Relaxed structures from a DFT study of Ga on La's site in La2O3 (P-3m1)

They can include metastable forms and reference structures, such as a clean host or a free molecule. Learned potentials proposed many of the starting structures, and made any amorphous part.

A periodic cell (GaLa23O36, charge -1, atomic moments summing to 0.7 μB), relaxed in r2SCAN with forces of up to 0.14 eV/Å left:
60
Lattice="7.8705 0 -6.1266 -3.9353 6.8161 -6.1266 3.9353 6.8161 6.1266" pbc="T T T"
O 1.919 5.749 -8.309
O 5.923 5.719 -8.308
O 3.938 9.091 -8.27
La 3.923 4.542 -7.627
La 5.879 7.939 -7.609
La 1.97 7.983 -7.611
O 5.599 3.566 -6.241
O 7.88 6.738 -6.066
O -0.07 6.849 -6.068
O 3.912 6.833 -6.136
O 5.901 10.201 -6.132
La 3.99 2.289 -4.608
La 5.922 5.606 -4.607
La -2.007 5.718 -4.605
La 1.927 5.68 -4.589
La -0.075 9.108 -4.607
La 3.936 9.089 -4.625
La 7.891 9.057 -4.593
La 5.959 12.551 -4.61
Ga 7.871 2.273 -4.165
O 6.101 1.254 -3.991
O 7.874 4.318 -3.99
O 5.899 7.921 -3.983
O 1.944 7.974 -3.984
O -2.165 8.06 -3.987
O 3.964 11.372 -3.986
O -0.029 4.532 -3.941
O 3.914 4.565 -3.93
O 7.867 11.335 -3.931
O 3.958 2.237 -2.187
O 1.919 5.711 -2.186
O 5.984 5.689 -2.175
O 9.799 5.677 -2.184
O -0.033 9.015 -2.176
O 7.869 9.036 -2.191
O 3.937 9.09 -2.194
O 2.018 12.527 -2.193
O -0.001 2.27 -2.136
La 7.896 4.53 -1.483
La 3.936 4.558 -1.501
La 1.965 7.953 -1.523
La 5.907 7.953 -1.523
La 0.014 11.352 -1.502
La 3.935 11.367 -1.525
La 1.947 1.154 -1.439
La -0.003 4.516 -1.436
La 9.861 7.962 -1.44
O 2.253 3.591 -0.115
O 0.022 13.291 -0.114
O 5.927 3.416 -0.01
O 3.958 6.831 -0.03
O 1.968 10.199 -0.031
O 5.88 10.241 -0.03
O 7.936 6.866 0.06
La 1.955 5.626 1.521
La 5.921 5.716 1.534
La 3.934 9.09 1.533
O 3.963 4.552 2.193
O 1.99 7.934 2.183
O 5.908 7.984 2.179

A periodic cell (GaLa23O36, charge +2), relaxed in HSE06 with forces of up to 0.52 eV/Å left:
60
Lattice="7.8705 0 -6.1266 -3.9353 6.8161 -6.1266 3.9353 6.8161 6.1266" pbc="T T T"
O 5.891 5.739 -8.355
O 1.878 5.846 -8.404
O 3.773 8.964 -8.425
La 3.876 4.588 -7.687
La 5.839 7.89 -7.548
La 1.929 7.929 -7.331
O 5.513 3.631 -6.233
O 3.942 6.848 -6.158
O 2.014 3.503 -6.054
O 7.762 6.745 -6.076
O -0.011 6.874 -6.069
O 2.021 10.194 -6.14
O 5.716 10.261 -6.087
O 7.764 0.095 -6.01
O 7.018 1.078 -5.174
La 3.836 2.405 -4.748
La 5.904 5.588 -4.633
La -1.984 5.684 -4.587
La 7.84 9.046 -4.582
La -0.041 9.118 -4.552
La 5.796 12.421 -4.62
La 1.927 5.663 -4.492
La 3.912 9.095 -4.505
O 7.989 4.111 -4.232
Ga 8.155 2.28 -4.117
O 5.857 7.912 -3.952
O -2.115 8.093 -4.003
O 7.816 11.36 -4.031
O -0.054 4.552 -3.911
O 3.903 4.599 -3.888
O 1.939 7.961 -3.908
O 3.858 11.367 -3.863
O 4.155 2.159 -2.394
O 6.057 5.641 -2.215
O 9.771 5.659 -2.161
O 7.812 9.066 -2.196
O -0.032 2.289 -2.117
O 1.915 5.678 -2.085
O -0.077 9.066 -2.079
O 3.929 9.09 -2.075
O 1.885 12.585 -2.042
La 5.879 7.899 -1.55
La 2.059 1.284 -1.535
La 7.864 4.437 -1.49
La 3.985 4.511 -1.506
La 1.943 7.938 -1.477
La 9.79 8.002 -1.478
La -0.028 11.31 -1.503
La 3.877 11.409 -1.47
La -0.059 4.54 -1.445
O 2.4 3.35 -0.169
O 3.974 6.714 0.037
O 1.949 10.283 0.01
O 7.957 6.883 0.171
La 2.007 5.645 1.519
La 5.872 5.763 1.59
La 3.886 9.112 1.55
O 1.945 7.92 2.142
O 5.87 8.04 2.168
O 3.949 4.546 2.262

A periodic cell (GaLa23O36), relaxed in HSE06:
60
Lattice="7.8705 0 -6.1266 -3.9353 6.8161 -6.1266 3.9353 6.8161 6.1266" pbc="T T T"
O 5.928 5.778 -8.385
O 1.908 5.786 -8.318
O 3.937 9.087 -8.054
La 3.935 4.557 -7.638
La 5.908 7.91 -7.525
La 1.931 7.969 -7.526
O 5.663 3.634 -6.289
O 7.831 6.671 -6.072
O 3.954 6.753 -6.115
O -0.102 6.924 -6.073
O 5.949 10.27 -6.116
La 4.022 2.292 -4.64
La 5.926 5.58 -4.612
La -2.027 5.744 -4.64
La 1.956 5.664 -4.589
La -0.096 9.12 -4.612
La 3.938 9.087 -4.603
La 7.892 9.084 -4.587
La 5.979 12.565 -4.612
O 6.258 1.355 -4.028
O 7.885 4.127 -4.027
O -0.045 4.545 -3.998
O 5.898 7.928 -4.001
O 1.952 7.969 -4.002
O -2.334 8.149 -4.03
O 3.96 11.365 -4.003
Ga 7.872 2.271 -3.856
O 3.926 4.537 -3.931
O 7.882 11.354 -3.932
O 4.008 2.202 -2.258
O 9.743 5.651 -2.257
O 0.001 2.271 -2.17
O 1.926 5.701 -2.202
O 6.026 5.679 -2.188
O -0.06 8.982 -2.191
O 7.875 9.041 -2.2
O 3.936 9.089 -2.198
O 2.008 12.522 -2.202
La 1.968 7.945 -1.554
La 5.911 7.953 -1.553
La 3.932 11.365 -1.554
La 1.98 1.179 -1.515
La -0.044 4.532 -1.516
La 3.948 4.538 -1.51
La 9.871 7.918 -1.515
La -0.009 11.351 -1.511
La 7.905 4.567 -1.398
O 2.284 3.507 -0.161
O -0.071 13.31 -0.164
O 1.94 10.213 -0.05
O 5.91 10.255 -0.051
O 5.84 3.421 0.01
O 3.962 6.796 -0.05
O 8.018 6.853 0.056
La 1.944 5.594 1.487
La 5.898 5.7 1.539
La 3.937 9.088 1.494
O 1.992 7.91 2.128
O 5.929 7.991 2.129
O 3.937 4.555 2.196

A periodic cell (GaLa23O36, charge -1, net moment 1 μB), relaxed in HSE06:
60
Lattice="7.8705 0 -6.1266 -3.9353 6.8161 -6.1266 3.9353 6.8161 6.1266" pbc="T T T"
O 1.922 5.743 -8.307
O 5.919 5.727 -8.338
O 3.938 9.089 -8.276
La 3.929 4.542 -7.633
La 5.884 7.944 -7.619
La 1.975 7.975 -7.619
O 5.62 3.638 -6.238
O 7.859 6.723 -6.073
O 3.926 6.839 -6.146
O -0.072 6.873 -6.073
O 1.992 10.218 -6.147
O 5.89 10.206 -6.144
La 4.003 2.301 -4.608
La 5.927 5.61 -4.606
La -2.023 5.723 -4.609
La 1.932 5.685 -4.581
La -0.069 9.105 -4.608
La 3.936 9.088 -4.611
La 7.886 9.053 -4.581
La 5.954 12.548 -4.609
Ga 7.873 2.27 -4.162
O 6.093 1.256 -3.99
O 7.883 4.325 -3.987
O -0.038 4.539 -3.959
O 5.898 7.933 -3.968
O 1.956 7.966 -3.968
O -2.162 8.052 -3.988
O 3.954 11.364 -3.97
O 3.908 4.568 -3.928
O 7.866 11.322 -3.929
O 3.97 2.235 -2.212
O 0.001 2.272 -2.152
O 1.916 5.698 -2.175
O 5.981 5.69 -2.175
O 9.793 5.67 -2.211
O -0.029 9.017 -2.179
O 7.882 9.033 -2.175
O 3.936 9.089 -2.184
O 2.012 12.534 -2.177
La 1.97 1.179 -1.461
La -0.037 4.525 -1.462
La 7.891 4.529 -1.492
La 3.939 4.551 -1.505
La 9.875 7.929 -1.462
La 1.966 7.95 -1.528
La 5.906 7.951 -1.528
La 0.008 11.354 -1.506
La 3.937 11.364 -1.529
O 2.31 3.538 -0.111
O -0.054 13.271 -0.113
O 3.972 6.822 -0.025
O 1.954 10.189 -0.027
O 5.881 10.255 -0.027
O 7.96 6.854 0.055
La 1.96 5.609 1.52
La 5.926 5.711 1.545
La 3.936 9.088 1.523
O 3.972 4.557 2.198
O 1.992 7.919 2.168
O 5.92 7.989 2.167

A periodic cell (GaLa23O36, charge -2), relaxed in HSE06:
60
Lattice="7.8705 0 -6.1266 -3.9353 6.8161 -6.1266 3.9353 6.8161 6.1266" pbc="T T T"
O 1.936 5.665 -8.297
O 5.947 5.774 -8.318
La 1.906 7.927 -7.681
La 3.957 4.552 -7.628
La 5.941 7.998 -7.645
O 3.907 9.083 -7.505
O 5.605 3.602 -6.245
O -0.075 6.857 -6.106
O 6.168 10.253 -6.083
O 3.944 6.568 -6.016
Ga 8.15 2.455 -4.877
La 3.963 9.053 -4.756
La 3.968 2.248 -4.579
La 5.884 5.584 -4.633
La 1.98 5.675 -4.63
La -1.976 5.802 -4.595
La 7.895 9.09 -4.607
La -0.007 9.185 -4.634
La 5.989 12.512 -4.607
O 1.993 7.979 -4.068
O 3.991 11.322 -4.079
O -0.031 4.56 -3.965
O 5.908 7.926 -4.042
O 5.835 1.088 -3.887
O 7.936 4.356 -3.905
O 3.908 4.503 -3.899
O -2.099 8.146 -3.934
O 7.945 11.361 -3.912
O 3.958 9.072 -2.269
O 0.007 2.297 -2.188
O 1.93 5.72 -2.228
O 5.95 5.687 -2.214
O 0.04 9.042 -2.219
O 7.874 9.046 -2.194
O 2.06 12.498 -2.225
O 3.9 2.254 -2.135
O 9.808 5.723 -2.123
La 5.909 7.95 -1.563
La 2.01 7.962 -1.571
La 3.947 11.304 -1.568
La 1.934 1.108 -1.494
La 0.003 4.562 -1.501
La 3.923 4.566 -1.492
La 7.877 4.576 -1.506
La 9.867 8.001 -1.454
La 0.033 11.36 -1.487
O 3.955 6.869 -0.065
O 2.027 10.148 -0.078
O 0.126 13.277 -0.105
O 2.22 3.663 -0.02
O 0.042 6.748 0.024
O 7.863 6.853 -0.015
O 5.827 10.209 -0.04
O 5.69 3.59 0.085
La 5.923 5.68 1.504
La 3.938 9.109 1.506
La 1.951 5.667 1.56
O 3.934 4.616 2.246
O 1.999 7.957 2.202
O 5.893 7.967 2.18

A periodic cell (GaLa23O36, charge +1, net moment 1 μB), relaxed in HSE06:
60
Lattice="7.8705 0 -6.1266 -3.9353 6.8161 -6.1266 3.9353 6.8161 6.1266" pbc="T T T"
O 5.889 5.934 -8.475
O 1.915 5.8 -8.346
O 4.079 9.002 -8.271
La 3.927 4.604 -7.636
La 2.002 7.979 -7.583
La 5.929 7.927 -7.3
O 5.721 3.793 -6.314
O 7.725 13.225 -6.299
O 2.005 3.486 -6.114
O 7.842 6.708 -6.064
O 3.91 6.815 -6.106
O 2.006 10.112 -6.13
O 5.883 10.242 -6.122
O 0.008 6.85 -6.046
O -2.378 8.396 -4.764
La -2.054 5.716 -4.698
La 3.98 2.303 -4.614
La 1.943 5.649 -4.561
La 5.95 5.571 -4.565
La 0.018 9.053 -4.593
La 5.951 12.555 -4.626
La 3.927 9.077 -4.511
La 7.923 9.101 -4.511
O 6.235 1.405 -4.138
Ga 7.871 2.318 -4.038
O 7.88 4.191 -4.045
O -0.091 4.538 -3.979
O 5.919 7.92 -3.965
O 3.948 11.351 -3.951
O 3.947 4.545 -3.885
O 1.979 7.925 -3.882
O 7.873 11.354 -3.912
O 9.749 5.637 -2.261
O 3.983 2.22 -2.206
O -0.108 8.926 -2.218
O 1.998 12.523 -2.163
O 0.004 2.268 -2.129
O 1.937 5.62 -2.113
O 6.002 5.637 -2.125
O 3.948 9.082 -2.099
O 7.895 9.056 -2.129
La 3.997 4.55 -1.516
La -0.145 4.563 -1.542
La 1.963 7.902 -1.49
La 5.935 7.945 -1.506
La 9.883 7.885 -1.467
La -0.009 11.305 -1.534
La 3.958 11.389 -1.524
La 1.958 1.145 -1.446
La 7.937 4.486 -1.43
O 2.179 3.455 -0.109
O 3.943 6.765 -0.017
O 1.872 10.232 0.015
O 7.981 6.816 0.068
La 1.963 5.637 1.521
La 3.94 9.087 1.535
La 5.926 5.707 1.562
O 3.96 4.511 2.148
O 5.926 7.985 2.14
O 2.003 7.91 2.179

A periodic cell (GaLa23O36, charge +3, net moment 1 μB), relaxed in HSE06 with forces of up to 0.22 eV/Å left:
60
Lattice="7.8705 0 -6.1266 -3.9353 6.8161 -6.1266 3.9353 6.8161 6.1266" pbc="T T T"
O 1.9 5.837 -8.368
O 3.776 8.959 -8.417
O 5.887 5.688 -8.312
La 3.81 4.646 -7.707
La 5.846 7.871 -7.548
La 1.919 7.956 -7.305
O 5.703 3.517 -6.265
O 2.048 3.479 -6.053
O 3.958 6.835 -6.146
O 7.773 6.75 -6.079
O -0.011 6.875 -6.067
O 2.031 10.209 -6.148
O 5.719 10.295 -6.071
O 7.708 0.095 -5.989
O 6.985 1.094 -5.177
La 3.791 2.333 -4.699
La -1.975 5.668 -4.565
La 5.932 5.705 -4.591
La 7.868 9.086 -4.567
La 5.773 12.437 -4.625
La 1.972 5.662 -4.514
La -0.05 9.106 -4.546
La 3.918 9.13 -4.482
O 7.895 4.08 -4.318
Ga 8.139 2.265 -4.112
O -2.132 8.074 -4.015
O 7.796 11.391 -3.982
O -0.02 4.561 -3.916
O 3.971 4.574 -3.941
O 1.953 7.97 -3.922
O 5.883 7.965 -3.913
O 3.846 11.389 -3.837
O 4.13 2.144 -2.373
O 9.745 5.618 -2.203
O 6.073 5.695 -2.209
O -0.032 2.281 -2.125
O 1.964 5.688 -2.12
O -0.079 9.049 -2.081
O 7.873 9.129 -2.139
O 3.928 9.112 -2.049
O 1.858 12.583 -2.018
La 2.038 1.278 -1.495
La 7.849 4.42 -1.484
La 0.023 4.543 -1.473
La 4.012 4.519 -1.525
La 1.952 7.945 -1.48
La 9.812 7.927 -1.53
La 5.903 7.956 -1.502
La -0.051 11.292 -1.504
La 3.847 11.428 -1.449
O 2.388 3.395 -0.181
O 3.977 6.718 0.04
O 1.921 10.285 0.057
O 7.952 6.888 0.18
La 1.993 5.615 1.486
La 5.842 5.747 1.603
La 3.878 9.109 1.557
O 1.941 7.899 2.135
O 5.863 8.028 2.193
O 3.933 4.531 2.262

A periodic cell (GaLa23O36, charge +2), relaxed in DD-RSH-CAM with forces of up to 0.14 eV/Å left:
60
Lattice="7.8705 0 -6.1266 -3.9353 6.8161 -6.1266 3.9353 6.8161 6.1266" pbc="T T T"
O 5.887 5.737 -8.371
O 1.871 5.841 -8.401
O 3.774 8.953 -8.424
La 3.877 4.587 -7.696
La 5.832 7.882 -7.557
La 1.922 7.932 -7.338
O 5.509 3.647 -6.225
O 3.942 6.856 -6.167
O 2.033 10.183 -6.152
O 7.753 6.724 -6.076
O -0.01 6.89 -6.07
O 5.703 10.266 -6.087
O 7.738 0.111 -5.977
O 2.021 3.512 -6.046
O 7.025 1.078 -5.153
La 3.83 2.415 -4.749
La 5.91 5.587 -4.632
La -1.989 5.681 -4.59
La 7.838 9.042 -4.576
La 5.782 12.421 -4.619
La 1.93 5.664 -4.489
La -0.045 9.112 -4.542
La 3.909 9.095 -4.506
O 8.005 4.096 -4.222
Ga 8.15 2.269 -4.104
O -2.123 8.091 -4.004
O 7.818 11.356 -4.036
O -0.059 4.554 -3.912
O 3.907 4.612 -3.886
O 5.859 7.914 -3.949
O 1.94 7.959 -3.896
O 3.845 11.366 -3.862
O 4.143 2.162 -2.399
O 6.073 5.647 -2.222
O 9.784 5.663 -2.164
O 7.816 9.063 -2.197
O -0.037 2.293 -2.118
O 1.903 5.677 -2.088
O -0.072 9.063 -2.064
O 3.93 9.089 -2.073
O 1.885 12.593 -2.042
La 5.884 7.898 -1.559
La 2.062 1.297 -1.542
La 7.873 4.42 -1.514
La -0.069 4.547 -1.463
La 3.99 4.521 -1.512
La 1.946 7.936 -1.481
La 9.792 7.999 -1.482
La -0.021 11.305 -1.505
La 3.87 11.412 -1.478
O 2.441 3.337 -0.17
O 3.976 6.706 0.032
O 1.953 10.281 0.007
O 7.973 6.903 0.179
La 2.017 5.638 1.525
La 5.865 5.766 1.598
La 3.882 9.116 1.557
O 1.943 7.915 2.137
O 5.862 8.04 2.17
O 3.952 4.545 2.271

A periodic cell (GaLa23O36), relaxed in DD-RSH-CAM:
60
Lattice="7.8705 0 -6.1266 -3.9353 6.8161 -6.1266 3.9353 6.8161 6.1266" pbc="T T T"
O 5.925 5.781 -8.387
O 1.906 5.788 -8.319
O 3.937 9.088 -8.056
La 3.935 4.556 -7.64
La 5.907 7.91 -7.528
La 1.933 7.97 -7.53
O 5.651 3.644 -6.292
O 7.825 6.663 -6.071
O 3.954 6.754 -6.116
O -0.107 6.933 -6.072
O 5.948 10.27 -6.117
La 4.025 2.292 -4.636
La 5.924 5.577 -4.608
La -2.029 5.747 -4.635
La 1.957 5.665 -4.584
La -0.098 9.123 -4.608
La 3.938 9.087 -4.599
La 7.891 9.085 -4.582
La 5.982 12.565 -4.608
O 6.265 1.358 -4.015
O 7.884 4.12 -4.014
O -0.044 4.545 -3.999
O 5.898 7.93 -4
O 1.953 7.969 -4.001
O -2.339 8.154 -4.016
O 3.959 11.364 -4.001
O 3.925 4.536 -3.927
O 7.882 11.354 -3.928
Ga 7.872 2.272 -3.843
O 4.012 2.203 -2.261
O 9.742 5.646 -2.26
O 0.001 2.271 -2.171
O 1.927 5.703 -2.205
O 6.029 5.679 -2.19
O -0.061 8.979 -2.192
O 7.873 9.04 -2.203
O 3.936 9.089 -2.202
O 2.009 12.52 -2.204
La 1.967 7.947 -1.562
La 5.909 7.951 -1.561
La 3.934 11.365 -1.561
La 1.986 1.179 -1.526
La -0.047 4.536 -1.527
La 3.948 4.538 -1.511
La 9.869 7.913 -1.527
La -0.009 11.351 -1.513
La 7.905 4.566 -1.402
O 2.298 3.511 -0.164
O -0.074 13.295 -0.166
O 3.963 6.795 -0.052
O 1.938 10.213 -0.052
O 5.911 10.256 -0.053
O 5.841 3.42 0.009
O 8.027 6.853 0.056
La 1.943 5.59 1.491
La 5.898 5.699 1.544
La 3.937 9.088 1.498
O 1.991 7.909 2.128
O 5.929 7.991 2.128
O 3.938 4.557 2.2

A periodic cell (GaLa23O36, charge -1, net moment 1 μB), relaxed in DD-RSH-CAM with forces of up to 0.13 eV/Å left:
60
Lattice="7.8705 0 -6.1266 -3.9353 6.8161 -6.1266 3.9353 6.8161 6.1266" pbc="T T T"
O 5.917 5.729 -8.347
O 1.912 5.753 -8.31
O 3.937 9.089 -8.278
La 3.924 4.546 -7.631
La 5.872 7.941 -7.62
La 1.976 7.985 -7.621
O 5.595 3.657 -6.236
O 7.859 6.709 -6.064
O -0.086 6.88 -6.062
O 3.917 6.851 -6.147
O 2.006 10.219 -6.146
O 5.883 10.195 -6.145
La 4.007 2.298 -4.611
La 5.927 5.609 -4.607
La -2.025 5.727 -4.609
La 1.932 5.679 -4.577
La -0.071 9.103 -4.607
La 3.936 9.087 -4.609
La 7.889 9.057 -4.576
La 5.955 12.552 -4.607
Ga 7.873 2.272 -4.134
O 6.111 1.267 -3.975
O 7.882 4.305 -3.973
O -0.04 4.538 -3.956
O 5.901 7.935 -3.967
O 1.955 7.961 -3.967
O -2.18 8.063 -3.973
O 3.953 11.365 -3.968
O 3.909 4.566 -3.924
O 7.865 11.324 -3.923
O 3.973 2.237 -2.222
O 0.001 2.271 -2.154
O 1.912 5.697 -2.181
O 5.995 5.693 -2.181
O 9.791 5.667 -2.221
O -0.034 9.002 -2.182
O 7.886 9.031 -2.181
O 3.938 9.089 -2.189
O 2.012 12.538 -2.181
La 1.984 1.181 -1.472
La -0.045 4.533 -1.472
La 7.896 4.522 -1.494
La 3.944 4.554 -1.505
La 9.871 7.917 -1.47
La 1.966 7.95 -1.537
La 5.91 7.951 -1.538
La 0.008 11.349 -1.503
La 3.937 11.365 -1.538
O 2.339 3.55 -0.11
O -0.056 13.241 -0.11
O 3.981 6.827 -0.033
O 1.955 10.181 -0.033
O 5.874 10.258 -0.034
O 7.973 6.859 0.064
La 1.958 5.606 1.516
La 3.937 9.089 1.525
La 5.924 5.711 1.551
O 3.971 4.556 2.204
O 1.994 7.919 2.171
O 5.919 7.99 2.169

A periodic cell (GaLa23O36, charge -2), relaxed in DD-RSH-CAM with forces of up to 0.10 eV/Å left:
60
Lattice="7.8705 0 -6.1266 -3.9353 6.8161 -6.1266 3.9353 6.8161 6.1266" pbc="T T T"
O 1.925 5.667 -8.283
O 5.941 5.799 -8.334
La 1.874 7.926 -7.676
La 3.951 4.552 -7.64
La 5.936 8.011 -7.643
O 3.886 9.076 -7.421
O 5.554 3.616 -6.227
O -0.115 6.914 -6.085
O 6.194 10.237 -6.106
O 3.96 6.523 -6.002
Ga 8.252 2.524 -4.901
La 3.972 9.038 -4.759
La 3.966 2.257 -4.578
La 5.882 5.566 -4.644
La 1.986 5.669 -4.628
La -1.994 5.835 -4.594
La 7.897 9.092 -4.602
La 0.001 9.2 -4.636
La 5.993 12.518 -4.605
O 2.004 7.975 -4.074
O 4.005 11.307 -4.085
O -0.048 4.575 -3.987
O 5.91 7.919 -4.048
O 5.787 1.066 -3.856
O 7.987 4.275 -3.892
O 3.901 4.506 -3.889
O -2.15 8.225 -3.922
O 7.941 11.359 -3.911
O 3.961 9.058 -2.27
O 0 2.309 -2.226
O 1.915 5.716 -2.237
O 5.974 5.674 -2.234
O 0.042 9.02 -2.227
O 7.876 9.036 -2.199
O 2.081 12.502 -2.222
O 3.883 2.265 -2.13
O 9.809 5.729 -2.118
La 5.915 7.935 -1.577
La 2.013 7.958 -1.578
La 3.951 11.281 -1.579
La 1.925 1.108 -1.515
La -0.013 4.576 -1.53
La 3.925 4.575 -1.496
La 7.885 4.577 -1.502
La 9.87 8.008 -1.466
La 0.046 11.352 -1.487
O 3.969 6.856 -0.079
O 2.026 10.122 -0.094
O 0.139 13.232 -0.086
O 2.254 3.701 0.029
O 0.032 6.7 0.033
O 7.863 6.848 -0.024
O 5.814 10.214 -0.044
O 5.653 3.621 0.089
La 5.93 5.674 1.514
La 3.938 9.115 1.497
La 1.965 5.663 1.569
O 2 7.958 2.197
O 5.894 7.968 2.17
O 3.947 4.625 2.268

A periodic cell (GaLa23O36, charge +3, net moment 1 μB), relaxed in DD-RSH-CAM with forces of up to 0.21 eV/Å left:
60
Lattice="7.8705 0 -6.1266 -3.9353 6.8161 -6.1266 3.9353 6.8161 6.1266" pbc="T T T"
O 1.894 5.832 -8.374
O 3.782 8.949 -8.415
O 5.881 5.683 -8.316
La 3.798 4.65 -7.722
La 5.847 7.864 -7.55
La 1.914 7.954 -7.312
O 5.715 3.518 -6.261
O 3.96 6.83 -6.153
O 2.04 10.199 -6.166
O 7.762 6.732 -6.077
O -0.015 6.886 -6.076
O 5.707 10.303 -6.07
O 7.704 0.108 -5.975
O 2.056 3.48 -6.049
O 6.997 1.094 -5.163
La 3.78 2.339 -4.692
La -1.981 5.667 -4.564
La 5.939 5.701 -4.574
La 7.87 9.089 -4.556
La 5.766 12.441 -4.629
La 1.973 5.668 -4.513
La -0.05 9.099 -4.545
La 3.917 9.133 -4.483
O 7.919 4.07 -4.282
Ga 8.138 2.254 -4.101
O -2.131 8.077 -4.004
O 7.793 11.392 -3.986
O -0.023 4.563 -3.92
O 3.971 4.582 -3.941
O 1.955 7.972 -3.922
O 5.883 7.964 -3.918
O 3.837 11.391 -3.841
O 4.123 2.148 -2.372
O 9.757 5.623 -2.196
O 6.081 5.696 -2.209
O -0.036 2.284 -2.128
O 1.963 5.687 -2.128
O -0.074 9.044 -2.079
O 3.928 9.115 -2.054
O 7.87 9.13 -2.136
O 1.854 12.582 -2.024
La 2.04 1.282 -1.506
La 7.854 4.411 -1.5
La 0.023 4.549 -1.49
La 4.011 4.525 -1.526
La 1.96 7.938 -1.488
La 5.897 7.949 -1.516
La 9.811 7.927 -1.523
La -0.051 11.286 -1.509
La 3.842 11.433 -1.46
O 2.405 3.39 -0.182
O 3.977 6.71 0.041
O 1.92 10.287 0.058
O 7.961 6.917 0.193
La 1.999 5.614 1.496
La 5.836 5.752 1.604
La 3.866 9.107 1.563
O 1.935 7.899 2.143
O 5.855 8.031 2.19
O 3.937 4.524 2.264

A periodic cell (GaLa23O36, charge +1, net moment 1 μB), relaxed in HSE06:
60
Lattice="7.8705 0 -6.1266 -3.9353 6.8161 -6.1266 3.9353 6.8161 6.1266" pbc="T T T"
O 5.882 5.917 -8.462
O 1.899 5.791 -8.34
O 4.056 9.008 -8.208
La 3.929 4.608 -7.636
La 1.986 7.973 -7.561
La 5.928 7.916 -7.317
O 5.719 3.796 -6.307
O 7.728 13.236 -6.298
O 2.008 3.481 -6.098
O 7.836 6.674 -6.063
O 3.891 6.811 -6.112
O -0.013 6.874 -6.055
O 2.001 10.141 -6.14
O 5.901 10.246 -6.139
La -2.064 5.764 -4.686
La 3.986 2.299 -4.611
La 1.952 5.634 -4.556
La 5.974 5.559 -4.576
O -2.356 8.31 -4.594
La 0.003 9.03 -4.575
La 5.949 12.57 -4.625
La 3.931 9.071 -4.525
La 7.923 9.12 -4.526
O 6.236 1.401 -4.09
Ga 7.886 2.286 -3.984
O 7.899 4.163 -4.02
O -0.09 4.546 -3.992
O 5.923 7.925 -3.983
O 3.944 11.349 -3.963
O 3.966 4.55 -3.885
O 1.972 7.925 -3.889
O 7.872 11.365 -3.919
O 9.752 5.647 -2.266
O 3.966 2.23 -2.195
O 0 2.261 -2.153
O -0.096 8.919 -2.211
O 1.992 12.518 -2.183
O 1.951 5.609 -2.109
O 6.029 5.653 -2.131
O 3.953 9.081 -2.114
O 7.898 9.063 -2.142
La 1.958 1.137 -1.493
La -0.146 4.558 -1.544
La 4.034 4.564 -1.521
La 1.97 7.906 -1.489
La 9.883 7.882 -1.486
La 5.941 7.952 -1.52
La -0.008 11.306 -1.529
La 3.944 11.384 -1.531
La 7.95 4.478 -1.426
O 2.065 3.549 -0.177
O 3.971 6.757 -0.026
O 1.861 10.193 -0.031
O 8.012 6.866 0.087
La 1.957 5.647 1.516
La 5.916 5.698 1.544
La 3.945 9.096 1.524
O 3.948 4.496 2.13
O 2.001 7.919 2.155
O 5.928 7.981 2.15

A periodic cell (GaLa23O36, charge +1, net moment 1 μB), relaxed in HSE06 with forces of up to 0.17 eV/Å left:
60
Lattice="7.8705 0 -6.1266 -3.9353 6.8161 -6.1266 3.9353 6.8161 6.1266" pbc="T T T"
O 5.912 5.783 -8.389
O 1.887 5.853 -8.341
O 3.786 9.005 -8.268
La 3.904 4.575 -7.654
La 5.819 7.927 -7.553
La 1.925 7.942 -7.294
O 5.626 3.735 -6.292
O 2.019 3.492 -6.117
O 7.821 6.71 -6.055
O 3.958 6.827 -6.127
O -0.083 6.896 -6.06
O 5.786 10.252 -6.127
O 6.489 1.268 -4.757
La 4.005 2.329 -4.701
La 5.926 5.609 -4.632
La -2.001 5.705 -4.604
La -0.114 9.1 -4.568
La 7.887 9.055 -4.57
La 5.861 12.5 -4.588
La 1.954 5.628 -4.515
La 3.931 9.098 -4.515
O 7.937 4.12 -4.138
Ga 7.907 2.248 -4.036
O -0.051 4.533 -3.951
O 1.936 7.953 -3.964
O -2.279 8.122 -4.042
O 7.828 11.356 -3.977
O 3.929 4.545 -3.913
O 5.891 7.945 -3.947
O 3.904 11.365 -3.881
O 4.162 2.157 -2.352
O 6.032 5.668 -2.221
O 9.772 5.669 -2.199
O 7.873 9.047 -2.165
O 0 2.269 -2.133
O 1.923 5.678 -2.129
O -0.087 9.021 -2.127
O 3.922 9.086 -2.102
O 1.925 12.55 -2.113
La 2.064 1.25 -1.544
La -0.087 4.533 -1.473
La 3.988 4.516 -1.51
La 7.879 4.5 -1.461
La 1.944 7.934 -1.505
La 5.912 7.92 -1.518
La 9.851 7.965 -1.454
La -0.028 11.296 -1.519
La 3.894 11.396 -1.487
O 2.393 3.372 -0.187
O -0.062 13.433 -0.109
O 5.92 3.435 0.017
O 3.979 6.739 0.011
O 1.918 10.248 -0.02
O 7.902 6.79 0.079
La 1.976 5.622 1.524
La 3.93 9.081 1.529
La 5.885 5.725 1.565
O 1.985 7.912 2.139
O 5.941 8.034 2.147
O 3.934 4.529 2.241
